First-principles data

At the r²SCAN level, Hf replacing Zr (Hf_{Zr}) (site 1 of 2) in ZrSiC₂ (space group P3m1) (sublattice concentration 1/8) (remark: doubtful) shows a substitutional energy of -0.2 eV.

At the HSE03 level, Mg₄CdZnO₆ (space group P3̄m1) shows a computed maximum bandgap in the neighbourhood of the Fermi energy of 3.578 eV and a computed ε(lowest unoccupied) − ε(highest occupied) of 3.578 eV.

According to EAM (force field), AgAl (112̄0) (space group R3̄m) (film 8.8 angstroms in thickness) has a surface formation energy of 1.1 J/m².

According to PBE+D3(BJ), a sheet of HfZrS4 (space group C2/m) (3 layers) has a CBM depth below vacuum of 5.3 eV.

At the GGA-PBEsol level, As replacing Si (As_{Si}) (site 1 of 8) in GeSi₂ (space group P3m1) (sublattice concentration 1/32) shows a computed ε(lowest unoccupied) − ε(highest occupied) of 0.000 eV.

According to GLLB-SC, an ultrathin sheet of HfSSe (space group C2/m) (1-layer) has a hole conductivity effective mass (directional harmonic mean) of 0.228 mₑ.

According to r²SCAN, a neutral native C interstitial (Cᵢ) in GeSiC₂ (space group R3m) (28 atoms per supercell, pure elements as reference) (remark: doubtful: it includes the strain energy of another functional's geometry) has a formation enthalpy of 5.8 eV.

At the GGA-PBEsol level, Ti₄CoAlN₂ (112̄0) (space group P6̄m2) (film 7.3 angstroms in thickness) shows a surface formation energy of 2.3 J/m².

At the LDA level, Cd replacing Cu (Cd_{Cu}) in Au₃Cu (space group P4/mmm) (sublattice concentration 1/8) (remark: doubtful: it includes the strain energy of another functional's geometry) shows a substitutional energy of 0.0 eV.

At the HSE06@PBE level, an ultrathin sheet of Bi₃SbTe₆ shows a CBM depth below vacuum of 4.1 eV.

According to r²SCAN+SOC, Au at a substitutional site (Au_{Ru}) in hexagonal close-packed elemental ruthenium (x_Au = 2.78%) has a DOS within ~0.4 eV of E_F of 0.768 states/eV per atom.

According to revPBE, In₂Al₃Ga₅N₁₀ (space group Pm) (remark: doubtful: it includes the strain energy of another functional's geometry) has an energy of mixing ΔE_mix (reference states: InAl₄N₅ and InGa₄N₅, both in space group R3̄m) of 20.69 meV atom⁻¹.

At the MACE-MPA-0 (machine-learned potential) level, Ga3PAsSb (space group Imm2) shows a lowest optical phonon frequency at Γ (imaginary shown as negative) of 62.11 cm⁻¹.

At the HSE06@PBE level, Nowotny–Juza lithium zinc nitride (110) (film 8.7 angstroms in thickness) shows a computed minimum direct band gap of 1.469 eV. When bulk LiZnN (F-43m) is measured, the band gap is 1.91 eV (at an unstated temperature).

At the GGA-PBEsol level, VSn₂ (space group Fddd) shows an atomic volume of 21 Å³ per atom. Experiment gives it a volume of 20.24 Å³/atom (diffraction).

At the PBE0@PBE level, InGa₄YN₆ (space group P3m1) shows a computed maximum bandgap in the neighbourhood of the Fermi energy of 2.570 eV and a computed ε(lowest unoccupied) − ε(highest occupied) of 2.570 eV.

According to LDA, a neutral H interstitial (Hᵢ) in MgCuAl₂ (space group Cmcm) (32-site supercell) has a DOS within ~0.4 eV of E_F of 0.256 states/eV per atom.

At the HSE06@PBE level, B1 potassium fluoride (110) (film 7.5 angstroms in thickness) shows a computed energy band gap of 6.7 eV. Experiment gives bulk KF (Fm-3m) a band gap of 10.8 eV.

According to LAK, an ultrathin sheet of BiSbSeTe₂ (space group R3m) (thickness of 2 layers) (remark: doubtful: differences from other cells or methods may come from unequal k-meshes, smearings or other settings) has a m_e* of 0.11 mₑ.

At the r²SCAN level, Mg substituting for Na in NaCrSe2 (space group R-3m) (1 in 7) shows a cell parameter a of 3.779 Å, a lattice parameter c of 19.78 Å, a mean dopant–neighbour distance over the 6 closest atoms of 2.824 Å and a volumetric strain based on volume per atom of -1.238 %.

At the vdW-DF-cx level, the (010) surface of TlGaAlP3 (space group Imm2) (4.0 Å film) (remark: doubtful: it includes the strain energy of another functional's geometry) shows a surface formation energy of 0.7 J/m².

According to r²SCAN, the (010) surface of ZrGeO4 (space group Cmmm) (13.5 Å film) has a VBM depth below vacuum of 7.7 eV.

According to r²SCAN, CoCu₂ (311) (space group Fm3̄m) (film 6.6 angstroms in thickness) (remark: doubtful: it includes the strain energy of another functional's geometry) has a surface formation energy of -0.1 J/m².

According to GGA-PBEsol, Hf replacing Ti (Hf_{Ti}) (site 3 of 3) in Ti₅NbRu₆ (space group I4/mmm) (x_Hf = 10%) has a DOS within ~0.4 eV of E_F of 0.547 states/eV per atom.

According to LDA, Sn substituting for Al in NaAlSi (space group P4/nmm) (1 in 8) has a DOS within ~0.4 eV of E_F of 0.179 states/eV per atom.

At the GGA-PBE level, an ultrathin sheet of GeBiSbTe₂Se₂ shows a mean nearest-neighbour (NN) spacing of 2.917 Å, a vertical distance between the top and bottom atoms of 10.74 Å, a cell parameter a of 4.218 Å, a mean separation ⟨d⟩ between tellurium and its 3 closest neighbors of 2.997 Å and a mean separation ⟨d⟩ between selenium and its 3 closest neighbors of 2.857 Å.

According to LDA, an ultrathin sheet of dibismuth tritelluride (Bi₂Te₃) (space group R3̄m) (thickness of 2 layers) has a computed minimum direct band gap of 0.521 eV. Experimentally, bulk Bi2Te3 (R-3m) has a smallest direct gap of 0.18 eV.

At the HSEsol level, Al6P3SbAs2 (space group Pm) (remark: doubtful: it includes the strain energy of another functional's geometry) shows an energy of mixing ΔE_mix (reference states: Al₂PAs and Al₂PSb, both in space group Pm) of 12.39 meV atom⁻¹.

At the r²SCAN level, Cu replacing Ge (Cu_{Ge}) in Ru₂GeSi (space group P4/mmm) (sublattice concentration 1/8) (remark: doubtful: it includes the strain energy of another functional's geometry) shows a substitutional energy of 0.2 eV.

According to GGA-PBEsol, the (110) surface of Rb2NiF6 (space group Fm-3m) (8.9 Å film) has a VBM depth below vacuum of 7.7 eV.

According to GGA-PBEsol, Rb₂PdAgF₆ (space group I4/mmm) has a DOS within ~0.2 eV of E_F of 0.347 states/eV per atom, a Voigt–Reuss–Hill shear modulus of 17.93 GPa, a Hill Young's modulus E_H of 48.33 GPa, an elastic stiffness c11 of 76.02 GPa, an elastic stiffness c12 of 49.75 GPa and an elastic stiffness c13 of 31.72 GPa.

At the GGA-PBEsol level, Pb replacing Li (Pb_{Li}) (9-fold site) in hexagonal trilithium antimonide (space group P6₃/mmc) (sublattice concentration 1/18) shows a substitutional energy of 1.9 eV.